Calculated properties

| Compound | Space group | System | expt. | Method | Remark | Result |
|---|---|---|---|---|---|---|
| SrVO2 | R-3m | on the lattice of CaVO2 | - | HSEsol | doubtful | calculated electronic band gap 0.78 eV |
| Cd2Ga2O5 | R3m, no. 160 | lattice parameters set to Zn2Ga2O5 values | - | HSE06 | - | calculated direct band gap 1.911 eV |
| Ag3Tl2BiO6 | C2/m, no. 12 | biaxial ε_∥ = +1.6%, (100) plane | - | HSE06 | without LO-TO splitting | top zone-centre optical mode 540 cm-1 |
| La2Ag3AuSi4 | C222 | at 4.5 GPa | - | BEEF-vdW | - | volume 19.3 Å³ per atom |
| ordered Co2Hf0.5Ti0.5Si2 | Cmmm, no. 65 | - | - | MACE-MPA-0 (machine-learned potential) | - | Voigt–Reuss–Hill shear modulus 92.03 GPa; E_VRH 236.4 GPa; Poisson's ratio (Voigt–Reuss–Hill average) 0.284; polycrystalline longitudinal sound velocity 6.517 km/s; S-wave velocity of the polycrystalline material 3.579 km/s; Debye temperature from elastic wave velocities 501.6 K |
| CrB-type ScSi | Cmcm | - | - | mBEEF | - | DOS within ~0.4 eV of E_F 0.489 states/eV per atom |
| Na2CdBr4 | Cmmm, no. 65 | - | - | PBEsol | without LO-TO splitting | top zone-centre optical mode 185 cm-1 |
| BaAuAlGe2 | I4mm, no. 107 | - | - | PBEsol | - | DOS within ~0.2 eV of E_F 0.350 states/eV per atom; Voigt–Reuss–Hill shear modulus 37.03 GPa; E_VRH 94.86 GPa; C11 114.7 GPa; C12 45.49 GPa; C13 55.03 GPa |
| ordered Hf0.5Ti1.5NbN3 | P312, no. 149 | - | - | PBEsol | - | lowest q = 0 optical phonon frequency ν_opt (minus sign if imaginary) 152.8 cm-1; phonon-limited in-plane resistivity ρ_ab at 300 K 28.34 μΩ·cm; 300 K lattice-scattering resistivity along c 32.51 μΩ·cm; electron-phonon coupling constant λ 0.467; electronic mean free path ℓ at 300 K 3.968 nm |
| scheelite calcium tungstate | - | -1.5% [001] uniaxial strain | unstrained CaWO4 (I41/a): highest zone-centre phonon = 911 cm⁻¹ (room-temperature Raman scattering) | r2SCAN | without LO-TO splitting | top zone-centre optical mode 926 cm-1 |
| La4Se3SAt4 | Cm | - | - | HSE06+D3(BJ) | - | E_form -2.12 eV atom⁻¹ |
| Sn2Si7C | R3m | +1.5% biaxial strain in the (0001) plane, other dimensions held | - | HSE06 | - | calculated electronic band gap 0.00 eV |
| HfTaPt10 | C2/m, no. 12 | biaxial ε_∥ = -2%, (001) plane | - | r2SCAN | - | distance from platinum to the furthest atom in its first coordination sphere 2.939 Å; strain along the (001) plane normal 2.508 % |
| GeO2 (germanium dioxide) | Ima2, no. 46 | - | GeO2 (rutile, P42/mnm): band gap = 4.68 eV (10 K, optical absorption) | r2SCAN | - | calculated electronic band gap 4.44 eV |
| NaSbSe3 | C2/m, no. 12 | - | - | SCAN | - | calculated direct band gap 1.293 eV |
| BaNi2Pb2O7 | I4/mmm, no. 139 | - | - | r2SCAN+rVV10 | not the ground state | net magnetic moment μ 0.33 μ_B/atom |
| Mn3Mo | Immm | - | - | r2SCAN | doubtful | lowest q = 0 optical phonon frequency ν_opt (minus sign if imaginary) 134.7 cm-1 |
| Ca3SbBrCl2 | P4/mmm | - | - | PBEsol | - | polycrystalline longitudinal sound velocity 4.518 km/s; S-wave velocity of the polycrystalline material 2.653 km/s; Debye temperature from elastic wave velocities 282.2 K |
| Ba6Bi2SbBr3 | C2/m, no. 12 | - | - | PBEsol | doubtful | m_h* (harmonic average over directions) 0.456 m₀ |
| BaZnGa | C2/m, no. 12 | - | - | PET-OMat-S (machine-learned potential) | - | E_form -0.33 eV atom⁻¹ |
| ordered Ge0.5Si0.5S2 | I-4, no. 82 | - | - | PBEsol+D3(BJ) | doubtful: it relaxed to a cell whose proportions differ from the given one's by over 8% | calculated electronic band gap 1.62 eV |
| SrCa2Cd | P4mm, no. 99 | - | - | LDA | doubtful | mean carrier speed at the Fermi energy 3.180 10⁵ m/s |
| MnCo3 | Pm-3m | - | - | r2SCAN | - | E_form 0.00 eV atom⁻¹ |
| ordered Mg0.2Zn0.8S0.2Se0.8 | R3m, no. 160 | - | - | r2SCAN+SOC | doubtful: it includes the strain energy of another functional's geometry | E_form -0.98 eV atom⁻¹ |
| Pb2CdSn3Te6 | C2/m | - | - | PBEsol | - | calculated electronic band gap 0.00 eV |
| Ni2SnSb | R-3m, no. 166 | - | - | LDA | - | E_form 0.00 eV atom⁻¹ |
| ZnGa2SnAs4 | I-42m, no. 121 | lattice parameters set to CdGa2SnAs4 values | - | EV93 | - | calculated direct band gap 0.306 eV |
| Ti3NiPd2Ge3 | Amm2 | - | - | PBEsol | - | volume 14.6 Å³ per atom |
| Ta2Al | P6_3/mmc, no. 194 | - | Ta2Al (P42/mnm): formation enthalpy = -34.2 kJ/mol (298 K, Knudsen effusion mass spectrometry) | r2SCAN | - | E_form -0.16 eV atom⁻¹ |
| SnCl4 | P-43m | - | - | DD-r2SCANH | - | calculated electronic band gap 7.08 eV |
| AgCoP | F-43m, no. 216 | - | - | SCAN+rVV10 | - | net magnetic moment μ 0.54 μ_B/atom |
| V4I3Br5 | Cm | - | - | rVV10 | not the ground state | volume 28.5 Å³ per atom |